Simulation summary

HSE06 with spin-orbit coupling run on InCdCsTe3 (C2/c), r2SCAN+rVV10 optimized structure finished: calculated band-gap energy = 1.82 eV [experiment: band gap 1.78 eV (direct)]
G0W0 from r2SCAN run on BaPdI4O12 (P1), single point on the r2SCAN geometry finished: calculated band-gap energy = 4.13 eV [experiment: band gap 1.97 eV (UV-vis diffuse reflectance)]
r2SCAN0 run on BaSm2CuO5 (Pnma) (remark: 4f levels left out) finished: calculated band-gap energy = 5.19 eV
RPBE run on SiB6 (Pm-3m) finished: calculated band-gap energy = 0.00 eV [experiment: SiB6 (Pnnm): band gap 0.5 eV (approximate)]
GLLB-SC run on SrCrO4 (P21/c), on the r2SCAN structure finished: calculated band-gap energy = 4.06 eV [experiment: band gap 2.44 eV]
LC-ωPBE run on 1T-PtS2 (P-3m1), r2SCAN+rVV10 optimized structure finished: calculated band-gap energy = 5.55 eV [experiment: band gap 0.95 eV (layer-type structure)]
r2SCAN+D4 run on rhombohedral BiI3 finished: calculated band-gap energy = 2.77 eV [experiment: band gap 1.67 eV]
MS2 run on Li2MoO6Te (P21/c) finished: calculated band-gap energy = 3.13 eV
DFT (PBEsol) run on CdK3B5O10 (P21/c) (remark: it relaxed far from the starting structure) finished: calculated band-gap energy = 3.79 eV
r2SCAN+rVV10 run on bixbyite Gd2O3 finished: calculated band-gap energy = 3.84 eV [experiment: band gap 5.5 eV]
PBE0 run on 1T-SnS2 finished: calculated band-gap energy = 3.20 eV [experiment: band gap 2.2 eV (CdI2 type, berndtite)]
MS2 run on Li6Rb5B11O22 (C2) finished: calculated band-gap energy = 4.73 eV
PBE0 run on W2BiErO9 (Pnma), single point on the r2SCAN geometry (remark: 4f levels left out) finished: calculated band-gap energy = 4.94 eV
G0W0 from r2SCAN run on KF (Fm-3m), single point on the r2SCAN geometry finished: calculated band-gap energy = 10.62 eV [experiment: band gap 10.7 eV (rocksalt)]
HSEsol run on Fe2Ca2O5 (Pnma) finished: calculated band-gap energy = 3.16 eV
r2SCAN's gap plus its shift to 300 K, by r2SCAN's harmonic phonons, and in part a learned potential's expansion of a structure that it relaxed and DFT didn't run on β-RuP4 (P-1), on the r2SCAN structure finished: calculated band-gap energy = 1.14 eV [experiment: band gap 0.64 eV (h, triclinic, powder, 400 to 550 K, thermal gap, twice the resistivity activation energy, resistivity vs temperature)]
CAM-B3LYP run on spinel Cr2ZnSe4, single point on the r2SCAN geometry finished: calculated band-gap energy = 3.67 eV [experiment: optical gap 1.28 eV (at room temperature, by optical measurement, on a single crystal)]
r2SCANh run on Fe2BP3O12 (P63/m), cell and ions relaxed in r2SCAN+U finished: calculated band-gap energy = 3.58 eV
DFT (r2SCAN) run on PdTe2 (P-3m1) finished: calculated band-gap energy = 0.00 eV [experiment: band gap 0 eV (a metal, no gap)]
G0W0 from r2SCAN, plus r2SCAN's shift by spin-orbit coupling run on NaSb (P21/c), r2SCAN+rVV10 optimized structure finished: calculated band-gap energy = 1.11 eV [experiment: band gap 0.82 eV]
hybrid DFT (HSE06) run on blue vitriol (CuSO4·5H2O) finished: calculated band-gap energy = 4.37 eV
B3LYP run on SrLiBO3 (P21/c) finished: calculated band-gap energy = 6.44 eV [experiment: SrLiBO3 (P21/c): optical gap 5.81 eV (powder, Gd-doped phosphor study, sol-gel, diffuse reflectance)]
hybrid DFT (HSE06) run on c-Zr3N4 (I-43d) finished: calculated band-gap energy = 1.55 eV [experiment: band gap 1.6 eV (cubic Th3P4 type, direct; spectroscopy combined with theory, soft X-ray spectroscopy)]
r2SCAN+rVV10 run on WAl6Ca4O16 (I-43m) finished: calculated band-gap energy = 4.41 eV